Simulation summary

crystal; symmetry; system; functional; remark; result; experiment
CsLiTaNbO6; R3m; -; DFT (PBEsol); -; lowest optical phonon at the zone centre (negative if imaginary) 115.3 cm⁻¹; -
K2AgSbS4; Fddd; -; revPBE; without LO-TO splitting; highest zone-center phonon 363 cm-1; -
hcp Al; P63/mmc; +1% biaxial strain in the (0001) plane; DFT (r2SCAN); -; volume 16 Å³/atom; unstrained Al (Fm-3m): volume 16.41 Å³/atom (diffraction)
hexagonal AlB₇P₈; P6̄m2, no. 187; at a pressure of 2 GPa; MACE-MPA-0+D3(BJ) (machine-learned potential); doubtful: it relaxed to a cell whose proportions differ from the given one's by over 8%; volume 16 Å³/atom; -
trigonal AlGa₂Sb₃; P3m1, no. 156; -; WC; -; computed band gap 0.2 eV; -
cubic AuCo₃; Pm3̄m, no. 221; +3% [111] uniaxial strain; DFT (PBEsol); -; "lattice constant a 3.669 Å; density 12.57 g/cm³; mean distance to the nearest neighbour 2.563 Å; shortest distance from Co to its first shell of neighbours 2.563 Å; longest distance from Co to its first shell of neighbours 2.626 Å; mean transverse strain -0.606 %"; -
trigonal AlGaInP₃; P3m1, no. 156; -; PET-OMAD-S (machine-learned potential); without LO-TO splitting; highest zone-center phonon 447 cm-1; -
L12 Zn₃Ti; -; -; WC; -; "density of states within about 0.2 eV of the Fermi level 0.778 states/eV per atom; mean Fermi velocity 3.573 10⁵ m/s"; -
orthorhombic MnSe; Pmc2₁, no. 26; -3% [100] uniaxial strain; revPBE; -; largest spin moment on one atom 3.830 μB; -
CoTiO2Br2; -; sheet, +1% uniaxial strain in its plane, at right angles to a shortest lattice vector; DFT (PBEsol); -; transverse strain in the plane -0.328 %; -
InGaAs2; R-3m; on the lattice of InGaTe2; DFT (PBEsol); -; "resistivity times mean free path, ρλ (in the basal plane) 9.181 10⁻¹⁶ Ω m²; resistivity times mean free path, ρλ (along c) 9.595 10⁻¹⁶ Ω m²"; -
Ba2TiSnO6; Pmm2; -0.75% biaxial strain in the (001) plane; MACE-MPA-0 (machine-learned potential); -; "energy relative to the unstrained cell 1.408 meV/atom; mean in-plane stress, positive in tension -2.185 GPa"; -